1. calcium magnesium telluride Ca4MgTe5 in Immm: PBEsol bulk modulus K 42 GPa
2. Bi1 Cs1 S1 Se1 in Cm: PBEsol bulk modulus K 37 GPa
3. Br1 Cl5 I2 Pt2 in Cm: r²SCAN+D3(BJ) (remark: doubtful) bulk modulus K 28 GPa
4. Ta-Li compound Ta3Li2 in I4/mmm: PBEsol bulk modulus K 66 GPa
5. rock-salt CaSe: PBEsol bulk modulus K 52 GPa; vs experimental value: bulk modulus 51 GPa (equation of state)
6. Y-Fe-Mg compound Y3Fe2Mg in P4/mmm: PBEsol bulk modulus K 54 GPa
7. Mg-Ti-Ir compound Mg3TiIr4 in P4/mmm: SevenNet-0 (machine-learned potential) bulk modulus K 167 GPa
8. V-Fe compound V2Fe in P-3m1: PET-OMat-S (machine-learned potential) bulk modulus K 197 GPa